formula, symmetry, case, theory, remark, result, observed
PdNiSi2, P21/m, "Sb substituting for Si (6-fold site), 1 in 16", DFT-PBE, -, unit-cell parameter a 5.424 angstrom; lattice parameter b 3.470 angstrom; c 5.972 angstrom; avg. dopant–NN distance (6 neighbors) 2.582 angstrom; volume change per atom 2.650 %, -
HfTaS₂Te₂, No. 10, "sheet, 1 layer", PBE+D3(BJ), -, calculated energy band gap 0.00 eV, -
HgZn₇SeS₇, No. 6, -, SevenNet-l3i5 (machine-learned potential), -, formation energy per atom -0.70 eV atom⁻¹, -
Hf, No. 63, "substitutional zirconium dopant, under +0.75% of biaxial strain in the (10-10) plane, 6.25% Zr", DFT-PBEsol, -, unit-cell parameter a 3.180 angstrom; lattice parameter b 5.440 angstrom; c 5.027 angstrom; avg. dopant–NN distance (12 neighbors) 3.141 angstrom; volume change per atom 0.020 %, -
C₅Si, No. 156, "neutral vacant carbon site (site 1 of 5), under +0.75% of biaxial strain in the (0001) plane ({111} on the underlying cubic axes), 54-atom cell, Si-rich", PET-OMat-S (machine-learned potential), -, ΔEf 0.26 eV, -
Ge₃Si₂C, No. 156, "substitutional aluminum on the silicon site (next to 4 Ge), 1 in 8", DFT-PBEsol, -, substitution energy 0.43 eV, -
HfSiO, No. 129, -, DFT-PBEsol, -, D(E) averaged from about 0.4 eV below to about 0.4 eV above EF 0.191 states/eV per atom, -
K₄ZnP₂, No. 166, "substitutional silver on the zinc site, under +3% of biaxial strain in the (0001) plane (on the ordered crystal's own axes), 1 in 4", AM05, -, M_tot per cell 1 μ_B; max. atomic spin moment ms 0.136 μ_B, -
HfTiSi₂(100) surface, No. 31, 7.4 Å film, DFT-PBEsol, -, D(E) averaged from about 0.2 eV below to about 0.2 eV above EF 0.601 states/eV per atom, -
stishovite (SiO2), P42/mnm, "(110) surface, 14.8 Å film", PBE+D3, -, calculated energy band gap 3.90 eV, "bulk SiO2 (P42/mnm): optical gap = 8.75 eV (single crystal, 290 K, optical absorption threshold)"
perovskite CsCdF₃, -, "substitutional indium on the cadmium site, 1 in 7", DFT (LDA), doubtful: it includes the strain energy of another functional's geometry, substitution energy 0.02 eV, -
CdZnO₂(112̄0) surface, No. 160, 3.4 Å film, PBEsol+D3, -, E_vac − E_CBM 3.65 eV, -
LaYH2O4, Pm, "neutral O vacancy (site 1 of 4), 32-atom cell", HSE06@PBE, -, calculated width of the largest electronic gap close to EF 4.013 eV; calculated HOMO-LUMO gap 1.606 eV, -
La₃Ga(111) surface, No. 221, 14.3 Å film, DFT-PBE, -, work function Φ 2.97 eV, -
RhGe(100) surface, No. 62, 8.6 Å film, DFT-PBE, -, D(E) averaged from about 0.2 eV below to about 0.2 eV above EF 0.673 states/eV per atom, -
Al₃As₂Sb(010) surface, No. 44, 12.4 Å film, PET-OMat-S (machine-learned potential), -, surface formation energy 0.71 J/m^2, -
Ga₆PAs₅, No. 156, "substitutional silicon on the arsenic site (site 1 of 5), 5% Si", hybrid DFT (HSE06), doubtful, M_tot per cell 0.000 μ_B; max. atomic spin moment ms 0.000 μ_B, -
bridgmanite (MgSiO₃), -, "(001)-oriented surface, 9.5 Å film", rigid-ion Morse (force field), -, surface formation energy 1.93 J/m^2, -
CdZnSeTe, No. 156, -, DFT-PBEsol, -, unit-cell parameter a 4.264 angstrom; c 7.132 angstrom; ρ 5.684 g cm⁻³; mean NN distance 2.587 angstrom; smallest interatomic separation 2.551 angstrom, -
CoNiSi4, P4/mmm, "(101) surface, 12.4 Å film", PW91, -, calculated energy band gap 0.00 eV, -
PtS₂, No. 164, -, PET-OMat-S+D3(BJ) (machine-learned potential), -, volume 17.2 A^3/atom, volume = 18.26 Å³/atom (diffraction)
Ta₂Nb₃N₅, No. 187, "neutral vacant nitrogen site (site 3 of 3), 40-atom cell", DFT (r2SCAN), -, average nearest-neighbor outward relaxation at the defect site 0.014 angstrom; largest displacement magnitude among host-lattice atoms 0.026 angstrom, -
cubic perovskite RbZnF3, Pm-3m, "Al substituting for Zn, 1 in 8", DFT-PBEsol, doubtful, M_tot per cell 0.364 μ_B; max. atomic spin moment ms 0.025 μ_B, -
WSeTe, -, "neutral vacant tungsten site in a sheet, 36-atom cell, from the pure elements", DFT-PBE, doubtful: it includes the strain energy of another functional's geometry, ΔEf 4.07 eV, -